With rVV10, we obtain for Ca1 Se4 Te1 Zn4 [Imm2] (remark: doubtful: it includes the strain energy of another functional's geometry) a formation energy of -0.80 eV per atom.
Calculations on MgIn2SnAs4 [I-42m] with SCAN+rVV10 yield a hole mass (harmonic mean over directions) of 0.094 m_e.
With r2SCAN+rVV10+SOC, we obtain for C1 Ge3 Pb2 [Cm] (under 2 GPa pressure) a volume of 22.9 Å³ per atom.
Calculations on N6 V1 Zr5 [P-3m1] with PBEsol (remark: not the ground state; doubtful) yield a formation energy of -1.77 eV per atom.
Calculations on K1 O2 Y1 [P63/mmc] with PET-OMat-S (machine-learned potential) yield a volume of 16.4 Å³ per atom.
With SevenNet-l3i5+D3(BJ) (machine-learned potential), we obtain for Be1 Br1 I3 Zn1 [P1] a shear modulus (Hill average) of 4.86 GPa, a Young's modulus (Hill average) of 12.60 GPa, a highest zone-centre vibration of the computed cell of 461.0 cm⁻¹, an energy of mixing from BeZnI4 and BeZnBr4 in the I222 structure of 3.513 meV/atom and a Poisson's ratio (Hill average) of 0.296.
Calculations on Au1 F4 Rh1 [Cmmm] with r2SCAN+D3(BJ) yield a computed band gap of 0.32 eV.
With LDA, we obtain for Al4 As4 Ga2 N1 P1 [Cm] (remark: doubtful: it includes the strain energy of another functional's geometry) a formation energy of -0.47 eV per atom.
Calculations on Co3 Y2 Zn1 [R-3m] with PBEsol yield a bulk modulus of 114 GPa.
With LDA, we obtain for H4 Rb2 Zn1 [I4/mmm] a computed band gap of 1.25 eV.
Calculations on Mg5 O6 Zn1 [P-3m1] with r2SCAN (remark: without LO-TO splitting) yield a highest zone-center phonon frequency of 697 cm⁻¹.
With LDA+SOC, we obtain for 1T-hafnium diselenide [P-3m1] (under 6 GPa pressure) a computed band gap of 0.00 eV. In experiments on HfSe2 (1T octahedral layered, P-3m1) at ambient pressure, the band gap is 1.13 eV.
With PBEsol, we obtain for Au1 Ni1 Sb1 Sn1 [P3m1] a bulk modulus of 108 GPa.
Calculations on Cd1 S1 Se1 Sn1 [R-3m] with HSE06 yield a mean electron effective mass of 0.21 electron masses.
With PBEsol, we obtain for Cu1 Nb2 [P4/nmm] a lattice constant a of 3.242 Å, a lattice constant c of 8.957 Å, a density of 8.797 g/cm³, a mean distance to the nearest neighbour of 2.682 Å and a mean distance from Cu to its 9 nearest neighbours of 2.650 Å.
With rVV10, we obtain for As2 Cl2 O6 Ti1 [P-3] a density of 2.772 g/cm³, a mean distance to the nearest neighbour of 1.811 Å, a lattice constant a of 5.151 Å, a lattice constant c of 9.504 Å and a mean distance from the Cl site to its first shell of neighbours of 2.155 Å.